Computed values

cubic vacancy-ordered double perovskite rubidium hexaiodostannate(IV), +1.2% (001) biaxial strain | DFT-PBE | energy difference ΔE with respect to the unstrained lattice 0.354 meV per atom | average in-plane normal stress (+ tensile, − compressive) 0.103 GPa
CuCoSe2 (P3m1) | DFT-PBE (remark: not the ground state) | E_f -0.1 eV/atom
Ge2As2Te5 (P3m1) | PET-OMat-S (machine-learned potential) (remark: doubtful: it includes the strain energy of another functional's geometry) | energy difference ΔE with respect to the P-3m1 arrangement having 29% dissimilar-atom pairs 8.789 meV per atom
B2 LaZn | rSCAN | volume 26 A^3/atom; vs observed: volume = 26.37 Å³/atom (diffraction)
Y2Sc3Al2InN8 (Pmm2) | DFT (r2SCAN) | cell length a 3.169 angstrom | unit-cell edge length b 4.634 angstrom | lattice parameter c 12.75 angstrom | theoretical density 5.266 g/cm3 | average nearest-neighbor distance ⟨dNN⟩ 2.190 angstrom | shortest Y nearest-neighbour distance 2.281 angstrom
TaSbS5 (I4mm) | DFT (r2SCAN) | theoretical density 3.202 g/cm3 | average nearest-neighbor distance ⟨dNN⟩ 2.359 angstrom | cell length a 6.131 angstrom | lattice parameter c 12.78 angstrom | average nearest-neighbor distance at the 2-coordinate S site 2.582 angstrom
hcp nickel (P6_3/mmc) | DFT (LDA) (remark: doubtful: it includes the strain energy of another functional's geometry) | energy relative to the face-centred cubic (fcc) structure 24.45 meV per atom
YScGaN3 (P3m1), -2.4% (0001) biaxial strain | GW (G₀W₀@PBE) | calculated min. direct gap 2.382 eV
ReNbMo2S8 (P-6m2) | PBE+D3(BJ) | magnetic moment 0.0 μ_B/atom
TaNb3P4 (C2) | DFT-PBEsol | volume 16 A^3/atom
IrFe3 (Cmmm), at 4 GPa | DFT (r2SCAN) | magnetic moment 2.3 μ_B/atom
Co4GaGe3 (Pmc21), at 6 GPa | DFT-PBE | longest Ga bond length in the first coordination shell 2.919 angstrom | relative volume change -3.717 %